Calculated properties

Within PET-MAD-S 1.6 (machine-learned potential), ordered Sc₀.₇₅In₀.₂₅N (P4/mmm) (under uniaxial strain of -2% in the [100] direction) (remark: without LO-TO splitting) is found to have a top optical phonon of 616 cm⁻¹.
WMo3O12 (Pm) (+1.2% biaxial strain in the (001) plane) was studied in rVV10 (remark: without LO-TO splitting), where its top optical phonon equals 1005 cm⁻¹.
Within PET-OMat-S (machine-learned potential), Al₄C₂Si (R3m) (remark: without LO-TO splitting) is found to have a top optical phonon of 806 cm⁻¹.
Within PET-OMat-S (machine-learned potential), HgZnSnS4 (I-4) (remark: without LO-TO splitting) is found to have a top optical phonon of 328 cm⁻¹.
Ba₂O₆SnTi (P4/mmm) was studied in MACE-MPA-0 (machine-learned potential) (remark: without LO-TO splitting), where its top optical phonon equals 669 cm⁻¹.
NbWTe4 (P-6m2) was studied in vdW-DF (remark: without LO-TO splitting), where its top optical phonon equals 233 cm⁻¹.
Within DFT (PBEsol), strontium zirconate (R3m) (remark: without LO-TO splitting) is found to have a top optical phonon of 574 cm⁻¹.
Within GFN1-xTB (tight binding), fluorite-type cobalt disilicide (Fm3̄m) (under uniaxial strain of -3% in the [111] direction) (remark: without LO-TO splitting) is found to have a top optical phonon of 355 cm⁻¹.
Within PET-OMat-S (machine-learned potential), CoO (P42/mmc) (remark: doubtful: it relaxed to a cell whose proportions differ from the given one's by over 8%; without LO-TO splitting) is found to have a top optical phonon of 545 cm⁻¹. Measurements on CoO (Fm-3m) find a highest zone-centre phonon of 335.2 cm⁻¹ (295 K, infrared reflectivity).
Within DFT (PBEsol), C₂K₂Pt (P3̄m1) (under biaxial strain of +4.5% in the (112̄0) plane) (remark: without LO-TO splitting) is found to have a top optical phonon of 1690 cm⁻¹. As measured, unstrained C2K2Pt (P-3m1) has a highest zone-centre phonon of 1840 cm⁻¹ (powder, Raman).
NaAsSSe (R3m) was studied in DFT (PBE) (remark: without LO-TO splitting), where its top optical phonon equals 255 cm⁻¹.
Within DFT (r2SCAN), ScYN2 (P4/mmm) (remark: without LO-TO splitting) is found to have a top optical phonon of 530 cm⁻¹.